DFT results

Q: What does HSE06 hybrid DFT give for S7 Se1 Sn2 Ta2 (space group P3m1, #156)?
A: The DOS near E$_F$ (about ±0.4 eV) is 0.256 states/eV per atom.

Task: estimate the SevenNet-0 (machine-learned potential) result for Au2 In3 Sn2 (space group I4mm, #107).
Answer: E$_f$ -0.08 eV/atom

Q: What does DFT (PBEsol) give for a sheet of CoI2 (on the lattice of CdI2)?
A: The magnetic moment per atom is 1.00 μB per atom.

Q: What does GW (G₀W₀@PBEsol) give for wurtzite-derived Mg$_2$SbN$_3$ (space group Cmc2$_1$, #36)?
A: The calculated min. direct gap is 2.653 eV.

Task: estimate the DFT (PBEsol) result for Co4 Cu1 Mn1 Sn2 (space group P4/mmm, #123) (under biaxial strain of -0.75% in the (001) plane).
Answer: a 3.887 angstrom, lattice parameter c 13.47 angstrom, volumetric mass density 9.656 g cm⁻³, average nearest-neighbor distance 2.558 angstrom, smallest first-neighbour distance of tin 2.556 angstrom and d$_{max}$ from Sn to its first coordination shell 2.749 angstrom

Task: estimate the DFT (PBEsol) result for Hf1 O2 Se2 Zr1 (space group Pmm2, #25) (at p = 4 GPa).
Answer: frequency of the lowest Γ-point optical mode (negative values denote imaginary frequencies) 44.10 cm-1

Task: estimate the HSEsol result for As1 Mn1 (space group Pnma, #62).
Answer: calculated E$_{gap}$ 0.00 eV
Measurements on As1 Mn1 (P63/mmc) find a band gap of 0 eV (a metal, no gap).

Q: What does r2SCAN meta-GGA give for Ba8 Ge1 P8 Sn3 (space group P1, #1) (-2.4% equibiaxial strain in (001), other strain components zero)?
A: The average nearest-neighbor distance is 2.715 angstrom, the smallest first-neighbour distance of phosphorus is 2.286 angstrom and the d$_{max}$ from P to its first coordination shell is 2.475 angstrom.

Task: estimate the r2SCAN meta-GGA result for V2MoGe2 (space group P4/mbm) (+1% biaxial strain in the (110) plane).
Answer: volume per atom 14.5 Å^3/atom

Q: What does HSE06 hybrid DFT give for CuMo8 (space group I4/mmm) (on the lattice of TiMo8)?
A: The DOS near E$_F$ (about ±0.2 eV) is 0.597 states/eV per atom.

Task: estimate the r2SCAN meta-GGA result for Bi2 Cr2 Ra1 (space group I4/mmm, #139).
Answer: volume per atom 30.3 Å^3/atom

Task: estimate the DFT (PBEsol) result for MnNbO3 (space group R-3c).
Answer: E$_f$ -2.00 eV/atom